DFT results

compound  space group  case  method  average volume per atom [Å^3/atom]  measured
La2Zr2O5S2  I4/mmm  at 6 GPa  PET-MAD-S 1.6 (machine-learned potential)  17  -
RuSn$_{2}$  I4/mcm  under biaxial strain of -1.6% in the (100) plane  HSE06 hybrid DFT  19  unstrained RuSn2 (I4/mcm): volume = 19.37 Å³/atom (diffraction)
K$_{2}$Li$_{2}$ThO$_{4}$  C2/m  under biaxial strain of -0.75% in the (001) plane  GGA-PBEsol  16  -
CuAgZnGeS4  I-4  -  MS-B86bl  20  -